compound  space group  measured  theory  mean atomic volume [Å³/atom]
AgAl  P-6m2  AgAl (R-3m): volume = 17.18 Å³/atom (diffraction)  DFT-PBE  16.9